Simulation summary

## ordered Sn0.5Si0.5O2 [Cmmm, orthorhombic]
hybrid DFT (HSE06) results
calculated band gap: 4.2 eV

## K2Na(BF4)F2 [I-4m2, tetragonal]
DFT (r2SCAN) results
energy of formation: -3.1 eV per atom

## L-SbOF [Pnma, orthorhombic]
DFT (r2SCAN) results
calculated least direct gap: 3.92 eV

## Sb3AsO6 [P1, triclinic]
r²SCAN+rVV10 results
remark: without LO-TO splitting
top optical phonon: 750 cm⁻¹

## Li2Se2 [P63/mmc]
DFT (r2SCAN) results
energy of formation: -1.0 eV per atom

## Ti2NbGa [Cmcm, orthorhombic]
DFT (r2SCAN) results
volume: 16 Å³ per atom

## anti-Ruddlesden-Popper Ca4Sb2O [I4/mmm]
r²SCAN with spin-orbit coupling results
valley splitting of the valence edge in r2SCAN: 0.000 meV

## Hg3InSe4Br [P1]
r²SCAN+rVV10 results
mean electron mass: 0.15 electron masses

## trirutile MgTa2O6
DFT (r2SCAN) results
volume: 11 Å³ per atom
experiment: volume = 11.38 Å³/atom (diffraction)

## Zn2GaTaN4 [I-4], temperature: 300
DFT (r2SCAN) results
lattice thermal conductivity along c at 300 K by the Boltzmann equation in r2SCAN: 47.58 W/(m K)

## Cs2AgInCl6 double perovskite [Fm-3m]
rev-vdW-DF2 results
energy of formation: -1.6 eV per atom

## NaAl2Ge2 [P-3m1, trigonal]
DFT (r2SCAN) results
energy of formation: -0.1 eV per atom

## CaRh2Sn [Fm-3m, cubic]
DFT (r2SCAN) results
energy of formation: -0.6 eV per atom

## AsTeI [P3m1, trigonal]
r²SCAN+rVV10 with independent particles and HSE06's gap results
electronic permittivity by independent particles: 15.95
spread of the onset of absorption between polarisations: 0.00 eV
absorption coefficient at 589 nm: 30.71 per μm

## Na4Ti4SnO12 [P3, trigonal], start: r²SCAN
G0W0@r²SCAN results
least direct gap by G0W0 from r2SCAN: 4.82 eV
excess of the least direct gap over the band gap by G0W0 from r2SCAN: 0.02 eV

## WOClF [Immm, orthorhombic]
r²SCAN+rVV10 results
least plasma energy over polarisations: 0.23 eV
share of sunlight that a flat surface absorbs: 57 %
plasmonic quality −ε1/ε2 at 633 nm: 0.26
reflectance at 633 nm: 53 %